compound	symmetry	system	method	remark	static dielectric constant κ	measured
RbO	P-62m	-	PBEsol	-	8	-
2H-aluminium nitride	-	(0001)-plane biaxial strain: -0.75%	r2SCAN+D3(BJ)	-	8	unstrained AlN (hexagonal, P63mc): static permittivity 8.9 (at 1 MHz)
ordered Sc0.25Al0.25In0.5N	P2/m	-	PBE	doubtful	52	-
3C-gallium monophosphide	-	in the AlP lattice	LDA	-	13	unstrained GaP (cubic, F-43m): static permittivity 11.1
caesium chloride (CsCl)	Pm-3m	-4.5% biaxial strain parallel to (110), zero out-of-plane strain	LDA	-	6	unstrained CsCl (Pm-3m): static permittivity 7.2 (table mostly at 300 K)
tungsten(IV) sulfide (WS2)	P6_3/mmc	(0001)-plane biaxial strain: +1%	PBE+D3(BJ)	-	12	-
TlScS2	P6_3/mmc	+2% biaxial strain parallel to (0001), zero out-of-plane strain	PBEsol	-	31	-
PbZnSSe	R3m	-	PBEsol	-	12	-
ordered Ge2.5Si0.5N4	I-4	+4.5% [100]/[001] shear strain	PBE	-	12	-
macedonite (lead titanium oxide)	-	(001)-plane biaxial strain: -1.6%	PBEsol	-	43	unstrained PbTiO3 (perovskite, P4mm): static permittivity 200 (approximate value)
matlockite-type BaFBr	-	-	PBE	-	10	-
ordered Mg0.5Zn0.5O	P-4m2	at a pressure of 12 GPa	PBEsol	-	7	-
zinc blende silver monobromide	-	+1.5% biaxial strain parallel to (001), zero out-of-plane strain	PBE	doubtful	8	unstrained AgBr (Fm-3m): static permittivity 12.2 (298 K, at 1 MHz)
ordered Sc0.25Al0.75N	Pm-3m	at a pressure of 4 GPa	PBE	-	35	Sc0.25Al0.75N (alloy, wurtzite, P63mc): static permittivity 22 (film, along c, 300 K, capacitance-voltage)
α-rhombohedral elemental boron	-	uniaxially strained by -1.5% along [1-100]	PBEsol	-	10	unstrained B (β-rhombohedral, R-3m): static permittivity 10.6
ordered Cd0.5Zn0.5Se	P3m1	-	PBEsol	doubtful	11	-